Computed values

Pb2ZrTiO6 (Pmm2) was studied in SevenNet-l3i5 (machine-learned potential), where its ΔEf equals -2.4 eV/atom. Within r²SCAN, KLi2BN2 (I4/mmm) is found to have a hole effective mass (harmonic mean over directions) of 1.225 m0. LiMgF3 (Cmcm) was studied in HSE06@PBE, where its computed minimum direct band gap equals 9.278 eV. Within GGA-PBE, SnSi5 (Imm2) is found to have an average electron effective mass of 0.27 m0. Within GGA-PBE, siderite (FeCO3) (remark: doubtful: it includes the strain energy of another functional's geometry) is found to have a ΔEf of -1.2 eV/atom. As measured, it has a formation enthalpy of -740.6 kJ/mol (298 K). 1T-HfS2 (P-3m1) was studied in DFT-LDA, where its volume per atom equals 20 Å^3/atom. CdI2-type MgI2 was studied in r²SCAN+D3(BJ), where its softest optical mode frequency at q = 0 (negative if unstable) equals 66.58 cm^-1. Ga2SiO5 (Pnma) (-3% biaxial strain in the (010) plane) was studied in MACE-MPA-0 (machine-learned potential), where its E_strained − E_unstrained equals 13.74 meV atom⁻¹ and its mean in-plane stress (negative in compression) equals -6.318 GPa. Within GGA-PBEsol, vacancy-ordered double perovskite Cs2TeCl6 (Fm-3m) (-1% biaxial strain in the (001) plane) is found to have a static k value of 7. Within GW (G₀W₀@PBE), rhombohedral KNbO3 (R3m) (+1% uniaxial strain along [11-20]) is found to have a computed minimum direct band gap of 4.614 eV. Within HSE06@PBE, a sheet of Mo2S3Se (+1.2% biaxial strain in its plane) is found to have a computed minimum direct band gap of 1.918 eV. Fe6AlSbN2 (Fm-3m) was studied in PET-OMat-S (machine-learned potential), where its ΔEf equals -0.1 eV/atom. cubic Sc2O3 (Ia-3) was studied in r²SCAN (remark: doubtful), where its hole effective mass (harmonic mean over directions) equals 1.711 m0. 2H-CuAlO2 (P6_3/mmc) (-3.6% biaxial strain in the (0001) plane, other dimensions held) was studied in PET-OMat-S (machine-learned potential) (remark: without LO-TO splitting), where its highest Γ-point phonon frequency equals 861 cm^-1. Experiment gives unstrained CuAlO2 (delafossite, R-3m) a highest zone-centre phonon of 767 cm⁻¹ (powder, Raman spectroscopy). B20 NiSi (P213) was studied in SCAN, where its density of states within about 0.2 eV of the Fermi energy equals 0.306 states/eV per atom. Within GGA-PBE, Sc2PBr2Cl (Pmmm) (+2% biaxial strain in the (010) plane) is found to have a distance from chlorine to the furthest atom in its first coordination sphere of 2.642 Å and a lattice strain perpendicular to the (010) planes of -0.528 %. SrCaTi2O6 (I-42m) was studied in HSE, where its computed bandgap energy equals 3.7 eV. Within PBE+D3(BJ), trigonal Te (P3_121) (+1.6% biaxial strain in the (0001) plane) (remark: without LO-TO splitting) is found to have a highest Γ-point phonon frequency of 129 cm^-1. Measurements on unstrained Te (trigonal, P3121) find a highest zone-centre phonon of 140 cm⁻¹ (300 K, Raman scattering). LiFeO2 (R3m) was studied in GGA-PBE (remark: not the ground state; doubtful), where its density of states within about 0.2 eV of the Fermi energy equals 0.430 states/eV per atom and its max. atomic spin moment ms equals 3.765 μ_B. Measurements on LiFeO2 (tetragonal, I41/amd) find an ordered moment of 4.5 μB (for Fe, 77 K). CsBa2PCl2 (P-6m2) was studied in SevenNet-l3i5 (machine-learned potential), where its incompressibility equals 21 GPa. Within WC, GaBP2 (P-4m2) (remark: doubtful: the gap is so narrow that the bands may be inverted) is found to have a hole effective mass (harmonic mean over directions) of 0.234 m0. Mg3FeSi2O8 (Pmc2_1) (-1% biaxial strain in the (001) plane) was studied in r²SCAN, where its lattice parameter a equals 5.956 Å, its unit cell dimension b equals 4.702 Å, its cell parameter along the c axis equals 10.32 Å, its ρ_calc equals 3.595 g/cm^3, its mean NN distance equals 1.748 Å and its minimum first-shell distance around Mg equals 2.036 Å. Within GFN1-xTB (tight binding), PbSi11 (P3m1) is found to have a density of states within about 0.4 eV of the Fermi energy of 0.193 states/eV per atom, a Hill-averaged shear modulus GH of 32.24 GPa, an isotropic Young's modulus in the Voigt–Reuss–Hill (VRH) scheme of 83.95 GPa, a C11 of 116.1 GPa, a C12 of 46.11 GPa and a C13 of 44.61 GPa. V4AlSe8 (F-43m) (on the lattice of V4AlS8) was studied in GGA-PBE, where its mean NN distance equals 2.356 Å and its average distance from the Se site to the atoms in its nearest-neighbour shell equals 2.449 Å.